Computed values

trigonal CsKPdSi$_{2}$ in No. 156, in the unit cell of CsRbPdSi$_{2}$ by LMBJ (remark: doubtful) → hole effective mass (harmonic mean over directions) 0.705 m₀
monoclinic Si in No. 12, biaxial ε$_{∥}$ = +2.4%, (010) plane by WC → hole effective mass (harmonic mean over directions) 0.249 m₀ [experiment: unstrained Si (diamond, Fd-3m): hole mass = 0.5 m_e (298 K)]
tetragonal LaTaN$_{2}$O in No. 99 by WC (remark: doubtful) → hole effective mass (harmonic mean over directions) 0.874 m₀
trigonal MgZnO$_{2}$ in No. 156, uniaxial [11-20] strain of +1.5% by GGA-PBEsol (remark: doubtful) → hole effective mass (harmonic mean over directions) 0.749 m₀
MnGe2O5 in P-1 by GGA-PBEsol (remark: not the ground state; doubtful: the gap is so narrow that the bands may be inverted) → hole effective mass (harmonic mean over directions) 4.236 m₀
rhombohedral BaCa$_{2}$Sc$_{4}$O$_{9}$ in No. 166 by GGA-PBEsol → hole effective mass (harmonic mean over directions) 1.340 m₀
monoclinic K$_{2}$PdCd$_{2}$Cl$_{8}$ in No. 12 by r²SCAN (remark: doubtful) → hole effective mass (harmonic mean over directions) 3.911 m₀
monoclinic C$_{10}$H$_{8}$BrSb$_{3}$O$_{2}$ in No. 11 by TASK → hole effective mass (harmonic mean over directions) 0.697 m₀
HfSnS4 in P-3m1 by rev-vdW-DF2 (remark: doubtful) → hole effective mass (harmonic mean over directions) 2.250 m₀
monoclinic Al$_{3}$GaBP$_{5}$ in No. 8, uniaxial [001] strain of -2% by r²SCAN → hole effective mass (harmonic mean over directions) 0.310 m₀, strain energy 2.779 meV atom⁻¹, σ$_{uniaxial}$ (tensile > 0) -2.351 GPa
orthorhombic CH$_{3}$Cl$_{3}$Sn in No. 62, at a pressure of 2 GPa by LDA (remark: doubtful) → hole effective mass (harmonic mean over directions) 1.580 m₀
triclinic C$_{10}$H$_{8}$Br$_{2}$Cl$_{2}$N$_{2}$Pt in No. 2 by r2SCAN+D3(BJ) (remark: doubtful) → hole effective mass (harmonic mean over directions) 3.754 m₀
C24H28N2O4 in C2/c, at 1 GPa by r2SCAN+rVV10 → hole effective mass (harmonic mean over directions) 3.255 m₀
orthorhombic SrCaLa$_{4}$O$_{8}$ in No. 38 by MS-PBEl (remark: doubtful) → hole effective mass (harmonic mean over directions) 2.713 m₀
SrW2S6 in C2/m by r²SCAN (remark: doubtful: two programs disagree under PBEsol) → hole effective mass (harmonic mean over directions) 0.663 m₀
monoclinic K$_{2}$BiSbO$_{4}$ in No. 5 by LDA → hole effective mass (harmonic mean over directions) 1.558 m₀
tetragonal SrTiO$_{3}$ in No. 140, at a pressure of 3 GPa by r²SCAN (remark: doubtful) → hole effective mass (harmonic mean over directions) 1.315 m₀
triclinic C$_{2}$H$_{6}$N$_{10}$O$_{2}$ in No. 2, at a pressure of 1.5 GPa by HSE06+D3 (remark: doubtful: two programs disagree under rVV10) → hole effective mass (harmonic mean over directions) 3.835 m₀
Cu6TaVTe8 in P-4m2, +2% biaxial strain in the (110) plane by r²SCAN → hole effective mass (harmonic mean over directions) 0.443 m₀, strain energy 4.061 meV atom⁻¹, average in-plane stress (σ$_{xx}$ + σ$_{yy}$)/2 (tensile > 0) 1.300 GPa
rhombohedral Pb$_{3}$CdSe$_{2}$Te$_{2}$ in No. 166, (11-20)-plane biaxial strain: +1.5%, cell clamped out of plane by r²SCAN → hole effective mass (harmonic mean over directions) 0.351 m₀, strain energy 4.121 meV atom⁻¹, average in-plane stress (σ$_{xx}$ + σ$_{yy}$)/2 (tensile > 0) 1.485 GPa
Mg4Zn3CdSe8 in C2, +3% uniaxial strain along [001] by GGA-PBEsol → hole effective mass (harmonic mean over directions) 0.357 m₀, strain energy 3.355 meV atom⁻¹, σ$_{uniaxial}$ (tensile > 0) 1.456 GPa
tetragonal C$_{5}$H$_{12}$O$_{4}$ in No. 82 by MS-B86bl (remark: doubtful) → hole effective mass (harmonic mean over directions) 3.715 m₀
trigonal NaCaSbCl$_{6}$ in No. 149 by GGA-PBEsol (remark: doubtful) → hole effective mass (harmonic mean over directions) 1.609 m₀
Ba2Sc2O5 in P4/mmm, at 6 GPa by HLE16 (remark: doubtful) → hole effective mass (harmonic mean over directions) 1.498 m₀
2H delafossite CuAlO$_{2}$ by r2SCAN+D4 (remark: doubtful) → hole effective mass (harmonic mean over directions) 4.882 m₀ [experiment: CuAlO2 (delafossite 3R, R-3m): hole mass = 0.9 m_e (single crystal, in the basal plane, 300 K, ARPES)]
monoclinic Rb$_{4}$Te$_{3}$Se in No. 6, (001)-plane biaxial strain: +3%, cell clamped out of plane by rMS-RPBEl → hole effective mass (harmonic mean over directions) 0.823 m₀
hexagonal LuCuO$_{2}$ in No. 194 by BEEF-vdW (remark: doubtful) → hole effective mass (harmonic mean over directions) 6.128 m₀
chalcopyrite MgSiN$_{2}$ in No. 122, biaxial ε$_{∥}$ = -2.4%, (001) plane by GGA-PBEsol → hole effective mass (harmonic mean over directions) 1.551 m₀, strain energy 6.642 meV atom⁻¹, average in-plane stress (σ$_{xx}$ + σ$_{yy}$)/2 (tensile > 0) -4.260 GPa
C18H18Cl2N2O2 in P-1 by r2SCAN+D3(BJ) (remark: doubtful) → hole effective mass (harmonic mean over directions) 3.216 m₀
MgCl$_{2}$, two-dimensional structure by GGA-PBEsol → hole effective mass (harmonic mean over directions) 0.928 m₀
monoclinic C$_{20}$H$_{8}$S$_{2}$ in No. 14, at a pressure of 1.5 GPa by r2SCAN+D3(BJ)-ATM (remark: doubtful) → hole effective mass (harmonic mean over directions) 3.228 m₀
trigonal CdZn$_{5}$Se$_{2}$Te$_{4}$ in No. 156 by SCAN → hole effective mass (harmonic mean over directions) 0.306 m₀